- VZrSi in P4/nmm, No. 129: PBE shear modulus 66 GPa, elastic modulus (E) 173 GPa
- Au₂Lu in I4/mmm, No. 139: r2SCAN shear modulus 48 GPa, elastic modulus (E) 126 GPa
- magnesium nitride chloride (Mg₂NCl) in R3̄m, No. 166: r2SCAN shear modulus 55 GPa, elastic modulus (E) 136 GPa
- PdHg₂Tl₂Cl₈ in C2/m, No. 12: r2SCAN+rVV10 shear modulus 9.7 GPa, elastic modulus (E) 25 GPa
- YIr2B2 in Fddd, no spin: r2SCAN shear modulus 53 GPa, elastic modulus (E) 146 GPa
- chursinite (Hg₃AsO₄): r2SCAN+rVV10 shear modulus 16 GPa, elastic modulus (E) 44 GPa
- Na₂B₃F₁₁ in P1, No. 1: r2SCAN shear modulus 6.3 GPa, elastic modulus (E) 17 GPa
- TaKN₂ in Pna2₁, No. 33: r2SCAN+rVV10 shear modulus 31 GPa, elastic modulus (E) 79 GPa
- SnRu₆GdC₂ in Fm3̄m, No. 225: r2SCAN shear modulus 138 GPa, elastic modulus (E) 349 GPa
- Mg₈Dy in I4/mmm, No. 139: PBE shear modulus 20 GPa, elastic modulus (E) 51 GPa
- Nb₃Na₂B₁₀ in P6/mmm, No. 191: PBE shear modulus 120 GPa, elastic modulus (E) 286 GPa
- alpha-cristobalite SiO2 in P41212: r2SCAN shear modulus 42.6 GPa, elastic modulus (E) 65 GPa [expt.: shear modulus = 39.1 GPa (Hill average of Brillouin-scattering elastic constants), Young's modulus = 65 GPa (low cristobalite, 296 K)]
- AuGd in Immm, No. 71: r2SCAN shear modulus 23 GPa, elastic modulus (E) 64 GPa
- MgNiPt2B in P-62m: r2SCAN shear modulus 37 GPa, elastic modulus (E) 103 GPa
- PbLuLi in P6₃/mmc, No. 194: r2SCAN shear modulus 47 GPa, elastic modulus (E) 110 GPa
- Ta3Ni4Ru2Ga3 in I4/mmm: r2SCAN shear modulus 60 GPa, elastic modulus (E) 166 GPa
- BiCuCl4 in I41/a: r2SCAN shear modulus 15 GPa, elastic modulus (E) 42 GPa
- fluorite-type lutetium dihydride in Fm3̄m, No. 225: r2SCAN shear modulus 67.4 GPa, elastic modulus (E) 164 GPa
- chromium(III) oxyhydroxide (CrO(OH)) in Pmn2₁, No. 31: r2SCAN shear modulus 115 GPa, elastic modulus (E) 284 GPa
- CaRu2Os2B4 in P-4: PBE shear modulus 82 GPa, elastic modulus (E) 219 GPa
- NaH2AsO4 in P21/c: r2SCAN+rVV10 shear modulus 72 GPa, elastic modulus (E) 175 GPa
- NiCs₂O₂ in I4/mmm, No. 139: r2SCAN shear modulus 10 GPa, elastic modulus (E) 27 GPa
- L10 HgPt: r2SCAN shear modulus 36 GPa, elastic modulus (E) 102 GPa
- NaF2 in P-1: r2SCAN+rVV10 shear modulus 13 GPa, elastic modulus (E) 33.5 GPa